First-principles data

Within PBEsol, orthorhombic NbTiSi2 in No. 71 is found to have a lattice constant a of 3.537 Å, a b-axis lattice constant of 4.479 Å, a c lattice constant of 7.504 Å, a density ρ of 5.502 g/cm3, an average distance from each atom to its closest neighbor of 2.566 Å and a shortest Nb–X distance (X in the first shell) of 2.603 Å.

GeSn2 in P-3m1 (at 4.5 GPa) was studied in GFN1-xTB (tight binding), where its volume equals 28.3 Å^3/atom.

An ultrathin sheet of MoTiWS6 (-1% uniaxial strain in its plane, at right angles to a shortest lattice vector) was studied in PW91, where its electron affinity (EA) equals 5.85 eV.

tetragonal MgLiAs in No. 129 was studied in PBEsol, where its G_VRH equals 38.81 GPa, its E_VRH equals 93.50 GPa, its elastic stiffness constant C11 equals 111.0 GPa, its elastic stiffness constant C12 equals 26.80 GPa, its elastic stiffness constant C13 equals 24.92 GPa and its elastic stiffness constant C33 equals 99.87 GPa.

monoclinic CoFeB in No. 8 (-1.6% uniaxial strain along [010]) was studied in PET-OMat-S (machine-learned potential), where its strain energy Es equals 2.220 meV atom⁻¹ and its uniaxial normal stress (compression negative) equals -5.047 GPa.

Within vdW-DF-C09, orthorhombic elemental phosphorus (P) in No. 64 (at 2 GPa) is found to have a D(E) averaged from about 0.4 eV below to about 0.4 eV above EF of 0.137 states/eV per atom.

Within PBE, Be8FeSi4 in C2/m is found to have a maximum site-projected spin moment of 2.260 μ_B.

trigonal AlGa5P4As2 in No. 156 was studied in WC, where its electron band mass equals 0.21 m₀.

monoclinic Ge2N2O in No. 9 (-0.5% uniaxial strain along [010]) was studied in PBEsol, where its harmonic average of the effective mass of holes over crystal directions equals 1.835 m₀.

layered lithium nickel dioxide in No. 166 was studied in revPBE, where its computed energy band gap equals 0.00 eV. Measurements on LiNiO2 (R-3m) find a band gap of 0.4 eV (powder).

Within SevenNet-0 (machine-learned potential), PdNi3Ge4 in Pm (-3% uniaxial strain along [100]) is found to have a volume of 14.3 Å^3/atom.

Within r²SCAN, Na2GeS3 in Cmc21 is found to have a formation enthalpy of -0.99 eV per atom.